{"compound": "Fe₆Ni₂AsP₃", "space_group": "Pm", "method": "MACE-MPA-0 (machine-learned potential)", "transverse speed of sound in a polycrystal [km/s]": 2.749, "elastic Debye temperature [K]": 408.8}
{"compound": "MoRh", "space_group": "R-3m", "system": "Ni(Rh) defect, -1% equibiaxial strain in (0001) ∥ cubic {111}, replacing 1 in every 16", "method": "r2SCAN+rVV10", "substitution energy [eV]": 0.51}
{"compound": "TiPd₂Te₄Se₂", "space_group": "P3m1", "system": "isolated sheet, 2-layer slab", "method": "PBE+D3(BJ)", "mean distance to the nearest neighbour [Å]": 2.652, "height between the outermost atoms [Å]": 29.82, "mean spacing of the layers [Å]": 16.15}
{"compound": "CoNi₂Cu", "space_group": "Pmm2", "method": "EAM (force field)", "volume [Å³/atom]": 11.2}
{"compound": "PbCl2-type SrF₂(010) surface", "system": "film thickness 5.7 Å", "method": "PBEsol", "ionization potential [eV]": 7.42, "measured": "SrF2 (Fm-3m): ionisation energy = 10.96 eV (printed as work function, Fermi energy plus half the gap)"}
{"compound": "Ge3Si3N8", "space_group": "R3", "system": "C substituting for N (next to 3 Si), 1 in 16", "method": "PBE", "net spin moment of the cell [μB]": 1, "largest spin moment on one atom [μB]": 0.218}
{"compound": "Si6Sn5Ge", "space_group": "P31m", "method": "r2SCAN", "remark": "doubtful", "electron effective mass [m_e]": 0.26}
{"compound": "body-centered cubic Ta", "method": "MACE-MPA-0 (machine-learned potential)", "longitudinal speed of sound in a polycrystal [km/s]": 3.888, "transverse speed of sound in a polycrystal [km/s]": 1.444, "elastic Debye temperature [K]": 185.2, "measured": "longitudinal speed of sound = 4.1 km/s (bcc), transverse speed of sound = 2090 m/s (isotropic, derived from tabulated elastic moduli), Debye temperature = 230 K (bcc, calorimetric)"}
{"compound": "HfTa₃C₄", "space_group": "P-43m", "method": "PET-MAD-S 1.6 (machine-learned potential)", "shear modulus (Hill average) [GPa]": 84.04, "Young's modulus (Hill average) [GPa]": 221.8, "highest zone-centre vibration of the computed cell [cm⁻¹]": 721.4, "energy of mixing from HfC and TaC in the F-43m structure [meV/atom]": -37.19}
{"compound": "Ca₂SrMgSi₂", "space_group": "P2₁/c", "method": "PBE", "formation energy [eV/atom]": -0.38}
{"compound": "Pt2Si", "space_group": "I4/mmm", "system": "(101) surface, 16.4 Å film", "method": "PBEsol", "mean distance to the nearest neighbour [Å]": 2.421, "distance between the film's outermost nuclei [Å]": 14.24, "shortest distance between two atoms [Å]": 2.362}
{"compound": "TaN", "space_group": "P-62m", "method": "PBE", "density of states within about 0.2 eV of the Fermi level [states/eV per atom]": 0.094}
{"compound": "YScInN3", "space_group": "I4mm", "system": "(110) surface, 9.4 Å film", "method": "PBEsol", "ionization potential [eV]": 3.74}
{"compound": "TiNiGa(10-10) surface", "space_group": "P-62m", "system": "film thickness 17.4 Å", "method": "PBEsol", "mean distance to the nearest neighbour [Å]": 2.457, "distance between the film's outermost nuclei [Å]": 15.89, "shortest distance between two atoms [Å]": 2.396}
{"compound": "In₂Ga₂AlP₅", "space_group": "Cm", "method": "PBEsol", "shortest distance between two atoms [Å]": 2.342}
{"compound": "VNbO₄(100) surface", "space_group": "Imm2", "system": "film thickness 7.9 Å", "method": "PBEsol", "density of states within about 0.2 eV of the Fermi level [states/eV per atom]": 0.267, "spin polarisation near the Fermi level [%]": 95.17, "largest spin moment on one atom [μB]": 1.279}
{"compound": "BaLiTeF(100) surface", "space_group": "P4/nmm", "system": "film thickness 6.7 Å", "method": "PBEsol", "mean distance to the nearest neighbour [Å]": 2.590, "distance between the film's outermost nuclei [Å]": 4.532, "shortest distance between two atoms [Å]": 2.469}
{"compound": "rocksalt SnSb", "method": "TPSS", "density of states within about 0.4 eV of the Fermi level [states/eV per atom]": 0.482}
{"compound": "Pb₃SSeTe(100) surface", "space_group": "I4mm", "system": "film thickness 8.7 Å", "method": "HSE06@PBE", "computed smallest direct gap [eV]": 1.298}
{"compound": "WMoS₂Se₂", "space_group": "P3m1", "system": "neutral Vac(S) defect (next to 3 W), (0001) biaxial strain ε = -1.5%, 24-atom cell, relative to the pure elements", "method": "r2SCAN", "remark": "doubtful: it includes the strain energy of another functional's geometry", "formation energy [eV]": 3.14}
{"compound": "ZnTe", "space_group": "F-43m", "system": "(110) surface, 19.7 Å film", "method": "r2SCAN", "electron affinity [eV]": 3.51, "measured": "ZnTe (F-43m): electron affinity = 3.53 eV"}
{"compound": "BaSnO₂(010) surface", "space_group": "P2₁/c", "system": "film thickness 5.5 Å", "method": "PBE", "computed smallest direct gap [eV]": 2.921}
{"compound": "Mg₆P₃BrCl₂", "space_group": "R32", "method": "PBEsol", "electron effective mass [m_e]": 0.26}
{"compound": "CdHg₅S₆", "space_group": "Pm", "method": "r2SCAN", "remark": "doubtful: it includes the strain energy of another functional's geometry", "formation energy [eV/atom]": -0.32}
{"compound": "Pt₄S₃Se₃Te₂", "space_group": "Pm", "system": "neutral Vac(Se) defect (site 2 of 3), simulation box of 24 atoms", "method": "vdW-DF-cx", "density of states within about 0.4 eV of the Fermi level [states/eV per atom]": 0.322}
{"compound": "InAlNSb", "space_group": "P3m1", "system": "(11-20) surface, 5.8 Å film", "method": "PBE", "work function [eV]": 4.71}
{"compound": "Sc3Ga2N5", "space_group": "C2/m", "method": "PBEsol", "transverse speed of sound in a polycrystal [km/s]": 4.916, "elastic Debye temperature [K]": 740.4}
{"compound": "Ge3C", "space_group": "R3m", "system": "neutral Ge vacancy (next to 1 C), 28-atom cell, Ge-rich", "method": "PET-OMAD-S (machine-learned potential)", "formation energy [eV]": -0.04}
{"compound": "H₂CuSO₅", "space_group": "P-1", "system": "isolated sheet, 2-layer slab", "method": "r2SCAN+rVV10", "largest spin moment on one atom [μB]": 0.686}
{"compound": "Ta₂W₂C₃N", "space_group": "Fmm2", "method": "WC", "formation energy [eV/atom]": -0.59}
{"compound": "CuTlSe₂(110) surface", "space_group": "I-42d", "system": "film thickness 8.3 Å", "method": "HSE06", "electron affinity [eV]": 4.64}
{"compound": "ScAlN₂(010) surface", "space_group": "Cm", "system": "film thickness 15.2 Å", "method": "PBE", "computed smallest direct gap [eV]": 2.549}